At the DFT (PBE) level, NbW₃S₂Se₆ (Cm) (+0.8% biaxial strain in the (001) plane) (remark: doubtful: the average over energy may be far from the value at the Fermi level itself, and can even change the other way) shows a near-Fermi-level density of states (DOS, window half-width ≈ 0.4 eV) of 0.269 states/eV per atom.

At the PET-OMat-S (machine-learned potential) level, MnFePtNi (Pmmm) (+2.4% biaxial strain in the (001) plane) shows an energy relative to the unstrained structure of 7.280 meV atom⁻¹ and a mean in-plane normal stress in the tension-positive convention of 2.461 GPa.

At the r2SCAN meta-GGA level, Cd₃TeS₂ (Cmc2₁) shows a lattice constant a of 12.97 Å, a lattice constant b of 7.458 Å, a c-axis length of 7.041 Å, a calculated density of 5.159 g/cm³, an average nearest-neighbor distance ⟨dNN⟩ of 2.602 Å and a shortest bond length from Te to its first coordination sphere of 2.825 Å.

At the DFT-LDA level, CoCu (C2/m) shows a calculated Eg of 0.0 eV.

According to DFT (PBEsol), GeSiO4 (Cmmm) (-3% biaxial strain in the (001) plane) has a wavenumber of the lowest-lying optical phonon at the Brillouin zone centre (negative if imaginary) of 171.0 cm^-1 and an average electronic part of the relative permittivity of 3.826.

At the r2SCAN meta-GGA level, MgHg₂ZnO₄ (Pmmm) shows a near-Fermi-level density of states (DOS, window half-width ≈ 0.2 eV) of 0.124 states/eV per atom.

In the lab, unstrained LuS (Fm-3m) shows a volume of 19.21 Å³/atom (diffraction). According to PET-OMat-S (machine-learned potential), rock-salt LuS (Fm3̄m) (-1% biaxial strain in the (110) plane) has a volume of 19 Å3/atom.

According to SCAN, Ca₂ZnO₃ (P6̄m2) has a calculated minimum direct band gap of 2.201 eV.